* PtIrReV (space group Pmm2): DFT-PBE a-axis lattice constant 2.725 angstrom, cell length b 4.396 angstrom, lattice parameter c 4.812 angstrom, crystal density 17.99 g/cm3, avg. NN distance r_NN 2.699 angstrom, min. Pt–1NN distance 2.706 angstrom
* Nb₂LiNaSe₆ (space group R32), 6 GPa: DFT-PBE a-axis lattice constant 6.805 angstrom, lattice parameter c 16.21 angstrom, crystal density 5.286 g/cm3, avg. NN distance r_NN 2.505 angstrom, min. Se–1NN distance 2.468 angstrom, distance from Se to its farthest first-shell neighbor 2.703 angstrom
* MoWN₂ (space group P6₃/mmc), -1.5% (0001) biaxial strain: DFT-r2SCAN a-axis lattice constant 2.810 angstrom, lattice parameter c 11.59 angstrom, crystal density 12.90 g/cm3, avg. NN distance r_NN 2.149 angstrom, min. W–1NN distance 2.123 angstrom, distance from W to its farthest first-shell neighbor 2.123 angstrom
* TaS₂, 2D form: DFT-PBE a-axis lattice constant 3.340 angstrom, avg. NN distance r_NN 2.483 angstrom, thickness between the outermost atoms 3.127 angstrom
* weberite-type GaCoAg₂F₇: PBE+U a-axis lattice constant 7.408 angstrom, cell length b 10.46 angstrom, lattice parameter c 7.906 angstrom [experiment: a = 7.313, b = 10.35, c = 7.678 Å (powder, on the paper's own axes)]
* VBiSr₂O₆ (space group I4/m): DFT-PBE a-axis lattice constant 5.783 angstrom, lattice parameter c 8.437 angstrom, crystal density 6.252 g/cm3, avg. NN distance r_NN 2.081 angstrom
* Cr₂K₃CsF₁₂ (space group P4̄m2): PBE+U a-axis lattice constant 6.175 angstrom, lattice parameter c 8.436 angstrom
* AlGa₃O₆ (space group Cm): DFT-PBE a-axis lattice constant 12.31 angstrom, cell length b 3.040 angstrom, lattice parameter c 5.838 angstrom, crystal density 5.204 g/cm3, avg. NN distance r_NN 1.878 angstrom, angle β between the conventional lattice vectors a and c 104.0 deg
* rock-salt BiY (space group Fm3̄m): DFT-r2SCAN a-axis lattice constant 6.322 angstrom, crystal density 7.830 g/cm3, avg. NN distance r_NN 3.161 angstrom [experiment: a = 6.261 Å]
* AuCu6 (space group R-3m), -1.5% uniaxial strain along [0001]: DFT-PBEsol a-axis lattice constant 2.645 angstrom, lattice parameter c 42.74 angstrom, crystal density 11.12 g/cm3, avg. NN distance r_NN 2.501 angstrom, min. Au–1NN distance 2.645 angstrom, distance from Au to its farthest first-shell neighbor 2.709 angstrom
* MoWS₂Se₂ (space group R3m), 2 GPa: PBE+D3(BJ) a-axis lattice constant 3.201 angstrom, lattice parameter c 36.27 angstrom, crystal density 7.770 g/cm3, avg. NN distance r_NN 2.441 angstrom, min. Se–1NN distance 2.517 angstrom, distance from Se to its farthest first-shell neighbor 2.524 angstrom
* AlGa₃N₂As₂ (space group Cmm2), +2% (001) biaxial strain: DFT-PBEsol a-axis lattice constant 7.256 angstrom, cell length b 7.332 angstrom, lattice parameter c 4.955 angstrom, crystal density 5.216 g/cm3, avg. NN distance r_NN 2.115 angstrom, min. N–1NN distance 1.971 angstrom
* PbSi5N8 (space group R-3m), +1.5% biaxial strain in the (0001) plane: DFT-PBE a-axis lattice constant 5.786 angstrom, lattice parameter c 14.31 angstrom, crystal density 5.519 g/cm3, avg. NN distance r_NN 1.888 angstrom, min. N–1NN distance 1.812 angstrom, distance from N to its farthest first-shell neighbor 2.162 angstrom
* rock-salt VN (space group Fm3̄m): DFT-r2SCAN a-axis lattice constant 4.106 angstrom, crystal density 6.232 g/cm3, avg. NN distance r_NN 2.053 angstrom [experiment: a = 4.129 Å (fcc), density 5.97 g/cm³]
* Heusler Co2MnGa (space group Fm-3m): DFT-PBEsol a-axis lattice constant 5.633 angstrom, crystal density 9.013 g/cm3, avg. NN distance r_NN 2.439 angstrom, min. Mn–1NN distance 2.439 angstrom, distance from Mn to its farthest first-shell neighbor 2.439 angstrom [experiment: a = 5.77 Å (L21 full Heusler, 300 K, powder XRD)]
* GaAlN2 (space group Pm): DFT-PBE a-axis lattice constant 5.142 angstrom, cell length b 3.172 angstrom, lattice parameter c 10.98 angstrom, crystal density 4.625 g/cm3, avg. NN distance r_NN 1.919 angstrom, angle β between the conventional lattice vectors a and c 90.00 deg
* ZnSiO3 (space group Cm), -2% biaxial strain in the (001) plane: DFT-PBEsol a-axis lattice constant 11.70 angstrom, cell length b 2.756 angstrom, lattice parameter c 6.347 angstrom, crystal density 4.846 g/cm3, avg. NN distance r_NN 1.732 angstrom, min. Zn–1NN distance 1.811 angstrom [experiment: unstrained ZnSiO3 (amorphous): density 3.86 g/cm³ (glass)]
* SnSi₅C₄Ge₂ (space group Cm): DFT-r2SCAN a-axis lattice constant 17.73 angstrom, cell length b 3.417 angstrom, lattice parameter c 5.983 angstrom, crystal density 4.357 g/cm3, avg. NN distance r_NN 2.020 angstrom, angle β between the conventional lattice vectors a and c 107.9 deg
* Al₂ScYO₆ (space group P3̄m1): DFT-r2SCAN a-axis lattice constant 3.334 angstrom, lattice parameter c 11.48 angstrom, crystal density 4.264 g/cm3, avg. NN distance r_NN 1.921 angstrom, min. Y–1NN distance 2.224 angstrom, distance from Y to its farthest first-shell neighbor 2.224 angstrom
* ZnMgSe₂ (space group P3m1): DFT-PBEsol a-axis lattice constant 4.086 angstrom, lattice parameter c 6.711 angstrom, crystal density 4.238 g/cm3, avg. NN distance r_NN 2.475 angstrom
* Pb₈S₇Se (space group P2/m): DFT-r2SCAN a-axis lattice constant 7.350 angstrom, cell length b 4.243 angstrom, lattice parameter c 14.07 angstrom, crystal density 7.535 g/cm3, avg. NN distance r_NN 2.990 angstrom, angle β between the conventional lattice vectors a and c 100.0 deg
* SnZrCa₂O₆ (space group P4/mmm), 2.5 GPa: DFT-PBE a-axis lattice constant 4.082 angstrom, lattice parameter c 8.099 angstrom, crystal density 4.750 g/cm3, avg. NN distance r_NN 2.190 angstrom, min. Sn–1NN distance 2.001 angstrom, distance from Sn to its farthest first-shell neighbor 2.041 angstrom
* Ni₂Pd₃PtFe₂ (space group Pmm2), +0.8% (001) biaxial strain: DFT-PBEsol a-axis lattice constant 3.747 angstrom, cell length b 3.782 angstrom, lattice parameter c 7.375 angstrom, crystal density 11.81 g/cm3, avg. NN distance r_NN 2.583 angstrom, min. Pd–1NN distance 2.533 angstrom
* Mn2SeTe (space group P-6m2): DFT-PBEsol a-axis lattice constant 3.804 angstrom, lattice parameter c 6.218 angstrom, crystal density 6.744 g/cm3, avg. NN distance r_NN 2.656 angstrom, min. Mn–1NN distance 2.620 angstrom, distance from Mn to its farthest first-shell neighbor 2.859 angstrom